Q: What does r2SCAN+rVV10 give for TcCaSi [P4/nmm]?
A: The ΔE$_f$ is -0.42 eV per atom.

Task: estimate the r²SCAN result for Ga$_8$CuPt$_3$ [Pm-3m].
Answer: magnetic moment per atom 0.00 μB/atom

Task: estimate the r²SCAN result for Rb$_2$KTeO$_3$F [Cm].
Answer: ΔE$_f$ -1.94 eV per atom

Task: estimate the HSE result for rorisite (CaClF) [P4/nmm].
Answer: calculated bandgap energy 7.29 eV

Q: What does HSE give for post-perovskite PtCaO$_3$?
A: The magnetic moment per atom is 0.00 μB/atom.

Q: What does r²SCAN give for Pd$_5$AcP$_3$ [Cmcm]?
A: The atomic volume is 17.2 Å³/atom.

Task: estimate the r²SCAN result for CoZrBN [P4/nmm].
Answer: magnetic moment per atom 0.00 μB/atom

Task: estimate the r²SCAN result for Ti$_5$LiN$_6$ [C2/m].
Answer: flat-surface solar absorptance 48 %, visible light transmittance of a film 200 nm thick 1 % and principal plasma energy ratio ħω_p,mid/ħω_p,max 0.78

Task: estimate the r2SCAN+rVV10 result for Zr$_3$Te$_2$ [I4/mmm].
Answer: magnetic moment per atom 0.00 μB/atom

Q: What does HSE06+D3 give for Hg$_2$SeBr$_2$ [I-4m2]?
A: The atomic volume is 30.7 Å³/atom.

Q: What does r2SCAN with independent particles and HSE06's gap give for Hg$_6$B$_4$O$_9$ [R3]?
A: The ion-clamped dielectric constant within the independent-particle approximation (IPA) is 4.26, the Abbe's number is 15.3, the polarization anisotropy of the absorption onset is 0.00 eV and the linear absorption coefficient at a wavelength of 589 nm is 0.00 per μm.

Q: What does r2SCAN, from the optical spectrum give for Lu$_5$SbTe$_4$ [R-3m]?
A: The Drude plasma frequency is 5.18 eV.

Q: What does r²SCAN give for Ca$_7$GeN$_6$ [Pbcn]?
A: The magnetic moment per atom is 0.00 μB/atom.

Q: What does r²SCAN give for LaNiSn [Pnma]?
A: The ΔE$_f$ is -0.65 eV per atom.

Q: What does r2SCAN, of the electrons alone, at long wavelengths give for BiB3O6 [P2/c]?
A: The index of refraction is 1.842 and the linear birefringence is 0.271.
In the lab, BiB3O6 (C2) shows a refractive index of 1.917 (single crystal, at 1064 nm, greatest principal value, 298 K).

Task: estimate the r2SCAN with spin-orbit coupling result for SnGa$_4$TeSe$_3$ [Pnma].
Answer: r2SCAN+SOC band gap 1.44 eV

Task: estimate the PBEsol, from the optical spectrum result for Ni$_3$MgSi$_7$ [R-3c] (wavelength: 350, thickness: 10).
Answer: Drude plasma frequency 3.39 eV

Q: What does r²SCAN give for Ga$_4$LiNa [P6/mmm]?
A: The magnetic moment per atom is 0.00 μB/atom.

Q: What does HSE06 with spin-orbit coupling give for CaSr$_3$H$_4$Br$_4$ [P4mm]?
A: The HSE06 spin splitting at the conduction band minimum is 0.000 meV, the E$_g$ (HSE06+SOC) is 4.66 eV, the VBM spin splitting (HSE06) is 0.000 meV, the α$_R$ (CBM, HSE06) is 0.00 eV Å, the HSE06 Rashba coefficient α$_R$ at the VBM is 0.01 eV Å and the E$_g$^dir − E$_g$ (HSE06+SOC) is 0.00 eV.

Q: What does r²SCAN give for Li$_5$H$_4$F [R3m]?
A: The calculated bandgap energy is 4.98 eV.

Q: What does r2SCAN+rVV10 give for GaLaBr [P-3m1]?
A: The magnetic moment per atom is 0.00 μB/atom.

Q: What does r²SCAN give for Ti$_2$Ba$_3$GeO$_9$ [Cm]?
A: The high-frequency dielectric constant ε$_∞$ (r2SCAN) is 5.32.

Task: estimate the r2SCAN+rVV10 result for Cs2ThCl6 [Fm-3m].
Answer: calculated dE_g/d ln V 0.02 eV, band gap pressure coefficient -1.7 meV per GPa and calculated dE_g^dir/d ln V 0.02 eV

Q: What does r²SCAN give for LiScS2 [I41/amd]?
A: The ΔE$_f$ is -2.00 eV per atom.

Task: estimate the a learned potential, harmonic, on a structure that the potential relaxed and DFT didn't result for Ba3ZrO5 [P4/mmm].
Answer: minimum optical mode frequency at Γ from a machine-learning force field (MLFF, imaginary modes negative) 32 1/cm, ω$_{max}$(Γ) (MLIP, no LO-TO splitting) 586 1/cm, minimum phonon frequency over cell-doubling q-points with a machine-learned interatomic potential (negative values denote imaginary frequencies) 8 1/cm, MLIP minimum phonon frequency ω$_{min}$ (negative if imaginary, otherwise 0) 0 1/cm, highest phonon wavenumber calculated with a machine-learning force field 834 1/cm and average phonon frequency from a machine-learning interatomic potential 238 1/cm

Q: What does r²SCAN give for ZrBaTe$_3$ [Pnma]?
A: The atomic volume is 35.1 Å³/atom.

Task: estimate the r²SCAN result for AlLi$_3$F$_6$ [R-3].
Answer: ε(0) 7.5

Q: What does r2SCAN+rVV10 give for BaLiP [P4/nmm]?
A: The calculated E$_P$ at the smallest direct gap is 1.92 eV.

Q: What does HSE give for tetragonal ZrSrO$_3$?
A: The calculated smallest direct gap is 5.29 eV.

Q: What does r²SCAN give for PtBeSi [P4/nmm]?
A: The magnetic moment per atom is 0.00 μB/atom.

Task: estimate the r²SCAN result for ThBiTe [P4/nmm].
Answer: ΔE$_f$ -1.07 eV per atom

Task: estimate the HSE result for NbLi$_3$O$_4$ [Pmn2$_1$].
Answer: atomic volume 11.2 Å³/atom
Measurements on NbLi3O4 (C2/m) find a volume of 9.48 Å³/atom (300 K, diffraction).